Simulation summary

BiInTe in Pnma
functional: r2SCAN+rVV10
average phonon frequency of the Bi atoms: 77 cm-1
average phonon frequency of the In atoms: 108 cm-1
average phonon frequency of the Te atoms: 98 cm-1

SrV₃O₇ in Pnma
functional: r2SCAN+U
average phonon frequency of the Sr atoms: 132 cm-1
average phonon frequency of the V atoms: 364 cm-1
average phonon frequency of the O atoms: 442 cm-1

MoF5 in C2/m
functional: r2SCAN+U+rVV10
average phonon frequency of the Mo atoms: 272 cm-1
average phonon frequency of the F atoms: 317 cm-1

cadmium hexacyanoruthenate(II) (Cd₂Ru(CN)₆) in P3̄1m
functional: r2SCAN
average phonon frequency of the Cd atoms: 108 cm-1
average phonon frequency of the Ru atoms: 239 cm-1
average phonon frequency of the C atoms: 729 cm-1
average phonon frequency of the N atoms: 549 cm-1

InSiP₃ in Pnma
functional: r2SCAN
average phonon frequency ⟨ω⟩: 266 cm-1
first-moment Debye temperature: 511 K
maximum phonon gap width Δω_max: 55 cm-1
zero-point vibrational energy (ZPVE): 49.5 meV atom⁻¹
constant-volume specific heat capacity at 298 K: 0.450 J/g·K

CuAu₂F₈ in P2₁/c
functional: r2SCAN
average phonon frequency of the Cu atoms: 204 cm-1
average phonon frequency of the Au atoms: 144 cm-1
average phonon frequency of the F atoms: 318 cm-1

NiCr₂Se₄ in C2/m
functional: r2SCAN
average phonon frequency ⟨ω⟩: 172 cm-1
first-moment Debye temperature: 331 K
maximum phonon gap width Δω_max: 19 cm-1
zero-point vibrational energy (ZPVE): 32.1 meV atom⁻¹
constant-volume specific heat capacity at 298 K: 0.342 J/g·K

tetrasodium orthosilicate (Na₄SiO₄) in P1̄
functional: r2SCAN
average phonon frequency of the Na atoms: 212 cm-1
average phonon frequency of the Si atoms: 575 cm-1
average phonon frequency of the O atoms: 442 cm-1

α-VTeO₄ in P2₁/c
functional: r2SCAN+U+rVV10
average phonon frequency of the V atoms: 357 cm-1
average phonon frequency of the Te atoms: 177 cm-1
average phonon frequency of the O atoms: 447 cm-1

Rb₂NaHoF₆ in I4/m
functional: r2SCAN
average phonon frequency of the Rb atoms: 72 cm-1
average phonon frequency of the Na atoms: 223 cm-1
average phonon frequency of the Ho atoms: 142 cm-1
average phonon frequency of the F atoms: 228 cm-1

bismuth diselenide (BiSe₂) in C2/m
functional: r2SCAN+rVV10
average phonon frequency of the Bi atoms: 73 cm-1
average phonon frequency of the Se atoms: 127 cm-1

AgTaS₃ in Cmcm
functional: r2SCAN
average phonon frequency of the Ag atoms: 74 cm-1
average phonon frequency of the Ta atoms: 147 cm-1
average phonon frequency of the S atoms: 285 cm-1

SrGa₂As₂O₇ in R32
functional: r2SCAN
average phonon frequency of the Sr atoms: 119 cm-1
average phonon frequency of the Ga atoms: 255 cm-1
average phonon frequency of the As atoms: 236 cm-1
average phonon frequency of the O atoms: 439 cm-1

Cu₂Ru₃O₈ in C2/m
functional: r2SCAN
average phonon frequency ⟨ω⟩: 367 cm-1
first-moment Debye temperature: 704 K
maximum phonon gap width Δω_max: 97 cm-1
zero-point vibrational energy (ZPVE): 68.3 meV atom⁻¹
constant-volume specific heat capacity at 298 K: 0.440 J/g·K

MnMoN₂ in Pbcm
functional: r2SCAN
average phonon frequency of the Mn atoms: 178 cm-1
average phonon frequency of the Mo atoms: 286 cm-1
average phonon frequency of the N atoms: 526 cm-1

C₁₄H₂₄Cl₁₂MnN₈Nb₆ in Fm3̄m
functional: r2SCAN+rVV10
average phonon frequency of the Mn atoms: 166 cm-1
average phonon frequency of the Nb atoms: 223 cm-1
average phonon frequency of the C atoms: 716 cm-1
average phonon frequency of the N atoms: 596 cm-1
average phonon frequency of the H atoms: 1675 cm-1
average phonon frequency of the Cl atoms: 210 cm-1

Sc2GaVO6 in R3
functional: r2SCAN+U
average phonon frequency of the Sc atoms: 279 cm-1
average phonon frequency of the Ga atoms: 219 cm-1
average phonon frequency of the V atoms: 296 cm-1
average phonon frequency of the O atoms: 433 cm-1

GaAlS₃ in Cmc2₁
functional: r2SCAN+rVV10
average phonon frequency of the Ga atoms: 189 cm-1
average phonon frequency of the Al atoms: 273 cm-1
average phonon frequency of the S atoms: 270 cm-1

LiAgGa₂Te₄ in I4̄
functional: r2SCAN+rVV10
average phonon frequency of the Li atoms: 316 cm-1
average phonon frequency of the Ag atoms: 80 cm-1
average phonon frequency of the Ga atoms: 162 cm-1
average phonon frequency of the Te atoms: 106 cm-1

PdRuF₆ in R3̄
functional: r2SCAN
average phonon frequency of the Pd atoms: 156 cm-1
average phonon frequency of the Ru atoms: 272 cm-1
average phonon frequency of the F atoms: 312 cm-1

chromium diselenide (CrSe₂) in R3m
functional: r2SCAN+rVV10
average phonon frequency of the Cr atoms: 250 cm-1
average phonon frequency of the Se atoms: 158 cm-1

Sc₆TaO₁₂ in R3̄
functional: r2SCAN
average phonon frequency ⟨ω⟩: 343 cm-1
first-moment Debye temperature: 658 K
maximum phonon gap width Δω_max: 106 cm-1
zero-point vibrational energy (ZPVE): 63.8 meV atom⁻¹
constant-volume specific heat capacity at 298 K: 0.577 J/g·K

Ba₃Rh₂MoO₉ in P6₃/mmc
functional: r2SCAN
average phonon frequency of the Ba atoms: 99 cm-1
average phonon frequency of the Rh atoms: 251 cm-1
average phonon frequency of the Mo atoms: 276 cm-1
average phonon frequency of the O atoms: 419 cm-1

lanthanum aluminum germanide (LaAlGe) in I4₁md
functional: r2SCAN
average phonon frequency ⟨ω⟩: 172 cm-1
first-moment Debye temperature: 331 K
maximum phonon gap width Δω_max: 124 cm-1
zero-point vibrational energy (ZPVE): 32.1 meV atom⁻¹
constant-volume specific heat capacity at 298 K: 0.292 J/g·K
lab value: Debye temperature 436 K (LaPtSi-type tetragonal, calorimetric, heat capacity)

cotunnite-type barium hydride
functional: r2SCAN
average phonon frequency of the Ba atoms: 86 cm-1
average phonon frequency of the H atoms: 708 cm-1

Ca2ScNbO6 in P21/c
functional: r2SCAN
average phonon frequency of the Ca atoms: 206 cm-1
average phonon frequency of the Sc atoms: 290 cm-1
average phonon frequency of the Nb atoms: 251 cm-1
average phonon frequency of the O atoms: 407 cm-1

CaNi2Si2 in I4/mmm
functional: r2SCAN
average phonon frequency of the Ca atoms: 199 cm-1
average phonon frequency of the Ni atoms: 182 cm-1
average phonon frequency of the Si atoms: 301 cm-1

Lu2O3 in Ia-3
functional: r2SCAN
average phonon frequency of the Lu atoms: 143 cm-1
average phonon frequency of the O atoms: 426 cm-1

BaNi2Ge in Pmmn
functional: r2SCAN
average phonon frequency of the Ba atoms: 75 cm-1
average phonon frequency of the Ni atoms: 174 cm-1
average phonon frequency of the Ge atoms: 168 cm-1

InAlVF6 in P312
functional: r2SCAN+U
average phonon frequency of the In atoms: 52 cm-1
average phonon frequency of the Al atoms: 450 cm-1
average phonon frequency of the V atoms: 254 cm-1
average phonon frequency of the F atoms: 311 cm-1

Sr₂Sc₂(B₂O₅)(BO₃)₂ in P1̄
functional: r2SCAN
average phonon frequency of the Sr atoms: 134 cm-1
average phonon frequency of the Sc atoms: 288 cm-1
average phonon frequency of the B atoms: 890 cm-1
average phonon frequency of the O atoms: 481 cm-1

Ca₃As₄ in Fdd2
functional: r2SCAN+rVV10
average phonon frequency of the Ca atoms: 169 cm-1
average phonon frequency of the As atoms: 139 cm-1